DFT results

B2NP (P-6m2) was studied in HSE06, where its calculated Eg equals 0.7 eV.
Within PBE+D3(BJ), H4ScNF4 (I4/mcm) (at 4 GPa) (remark: doubtful) is found to have a hole eff. mass (directional harmonic avg.) of 1.490 mₑ.
Within MACE-MPA-0 (machine-learned potential), Nb2ZrRe (P2/m) is found to have an average volume per atom of 18 Å3/atom.
Measurements on GeTe (Fm-3m) find a volume of 27.16 Å³/atom (diffraction). Within LDA, α-germanium(II) telluride (R3m) is found to have an average volume per atom of 26 Å3/atom.